Calculated properties

SevenNet-l3i5 (machine-learned potential) run on Nb3Sn [Pm-3m, no. 221], -1.5% biaxial strain in the (111) plane finished: mean atomic volume = 19 Å^3/atom; vs observed: unstrained Nb3Sn (Pm-3n): volume = 18.33 Å³/atom (diffraction)
DFT-PBE run on Sr2MnFeO6 [Fm-3m, no. 225], at 5 GPa finished: maximum local spin moment = 2.814 Bohr magnetons
revPBE run on TlBiSe2 [R-3m, no. 166], +2% biaxial strain in the (0001) plane, other dimensions held finished: calculated E_g^dir = 0.464 eV
DFT-PBE run on In2AlAsSb2 [Imm2], -4.5% biaxial strain in the (001) plane finished: maximum distance from As to its first-shell neighbors = 2.676 Å, lattice strain Δd/d_0 of the (001) planes = 4.530 %